crystal  symmetry  case  theory  remark  result  measured
VCdAgO4  Pnma, orthorhombic  -  PBE+U  -  calculated band gap 1.9 eV  -
ZrCu  Pm-3m  +1.5% biaxial strain in the (001) plane  DFT (PBE)  -  volume 18 Å³/atom  -
TaSiC2  P3m1, trigonal  +2.25% shear strain between [11-20] and [1-100]  DFT (PBE)  -  density of states within about 0.2 eV of the Fermi level 0.485 states/eV per atom; mean Fermi velocity 3.307 10⁵ m/s  -
Fe2O3  R-3c, rhombohedral  -  LAK  -  density of states within about 0.2 eV of the Fermi level 0.796 states/eV per atom; spin polarisation near the Fermi level -33.55 %; largest spin moment on one atom 2.379 μB  Fe2O3 (α, corundum, R-3c): ordered moment = 5 μB (for Fe, approximate, neutron diffraction)
γ-CuBr  -  started as zinc blende  GW (G₀W₀@PBEsol)  -  calculated smallest direct gap 1.273 eV  band gap = 3.07 eV (zinc blende, 0 K, direct)
B82 InNi2  -  -  SevenNet-l3i5 (machine-learned potential)  -  volume 14 Å³/atom  volume = 13.56 Å³/atom (diffraction)
ordered Cd0.25Hg0.75Br2  P-42m, tetragonal  +1% biaxial strain in the (001) plane  PBE+D3(BJ)  -  lattice constant a 5.971 Å; lattice constant c 11.21 Å; density 5.621 g/cm³; mean distance to the nearest neighbour 2.655 Å; shortest distance from Br to its first shell of neighbours 2.635 Å; longest distance from Br to its first shell of neighbours 2.671 Å  -
MnLi2F6  P4_2/mnm, tetragonal  -2.4% biaxial strain in the (001) plane  PBE+U  -  largest spin moment on one atom 2.542 μB  -
ReSSe  -  ultrathin sheet  PET-OMAD-S (machine-learned potential)  -  mean in-plane Young's modulus of the sheet 90.99 N/m  -
AsAl2BN4  Cm, monoclinic  -  GW (G₀W₀@PBE)  -  calculated smallest direct gap 2.462 eV  -
Zr2HfO6  I4/mmm, tetragonal  -  DFT (PBEsol)  -  bulk modulus 260 GPa  -
SnSb2Se2Te2  R-3m, rhombohedral  -  DFT-LDA  -  bulk modulus 58 GPa  -
Ni3CdO4  C2/m, monoclinic  +0.75% shear strain between [100] and [001]  SevenNet-l3i5 (machine-learned potential)  -  energy relative to the unstrained cell 0.091 meV/atom; shear stress 0.385 GPa  -
In2YN3  Immm, orthorhombic  -  MACE-MPA-0 (machine-learned potential)  -  volume 14 Å³/atom  -
VLuNaO4  Pbcm, orthorhombic  -  PBE+U  -  volume 12 Å³/atom  -
AlSbO4  P3_221, trigonal  -  PBE+D3(BJ)  -  volume 15 Å³/atom  -
cubic SrF2  Fm-3m  -  SevenNet-0 (machine-learned potential)  -  volume 17 Å³/atom  volume = 16.26 Å³/atom (diffraction)
ScSn2TaO6  Amm2  -  TPSS  -  volume 14 Å³/atom  -
ordered Ga0.75Al0.25P  Cm, monoclinic  +1% biaxial strain in the (010) plane  HSE06@PBE  -  calculated smallest direct gap 2.522 eV  -
HfZrO4  P21/c  -  MACE-MPA-0 (machine-learned potential)  -  energy of formation -3.6 eV/atom  -
ordered Sc0.5Al0.5N  P3m1, trigonal  on the lattice of GaAlN2  DFT (PBEsol)  -  mean distance to the nearest neighbour 1.871 Å; mean distance from the Sc site to its 4 nearest neighbours 1.978 Å  -
ordered Ga0.25Al0.75N  Pmc2_1, orthorhombic  Pmc21 order with 33% unlike pairs  DFT (PBE)  -  density 3.932 g/cm³; mean distance to the nearest neighbour 1.908 Å; lattice constant a 3.151 Å; lattice constant b 10.91 Å; lattice constant c 5.081 Å  -
Si2CN4  Aea2, orthorhombic  +1.2% biaxial strain in the (001) plane  DFT (PBE)  -  longest distance from C to its first shell of neighbours 1.216 Å; strain normal to the (001) plane -0.639 %  -
Rb3TaO8  I-42m  +2.4% uniaxial strain along [100]  HSE06@PBE  -  calculated smallest direct gap 6.048 eV  -
ordered GaSe0.5S0.5  -  ultrathin sheet, +0.5% biaxial strain in its plane  DFT (PBE)  -  mean electron mass 0.19 m_e  -
α-Cr2O3  -  +2% biaxial strain in the (10-10) plane  WC  -  largest spin moment on one atom 2.658 μB  unstrained Cr2O3 (corundum, R-3c): ordered moment = 2.8 μB (for Cr, neutron diffraction)
Ni2FeMn  Pmmm, orthorhombic  -2.4% uniaxial strain along [001]  MEAM (force field)  -  volume 11 Å³/atom  -
Ni2PtRuGe4  Pm, monoclinic  -  PET-OMat-S (machine-learned potential)  without LO-TO splitting  top optical phonon 258 cm-1  -
Sc2InN3  Immm, orthorhombic  on the lattice of YSc2N3  DFT (PBEsol)  without LO-TO splitting  top optical phonon 514 cm-1  -
WTiAs2  Imm2, orthorhombic  -0.5% biaxial strain in the (010) plane  DFT (PBEsol)  -  lowest optical phonon at the zone centre (negative if imaginary) 139.8 cm⁻¹  -
GeF4  I4/mmm  at 2 GPa  r2SCAN+D3(BJ)  doubtful  lattice constant c 7.582 Å  -
VS2  -  ultrathin sheet  DFT-LDA  -  net moment 0.0 μB/atom  -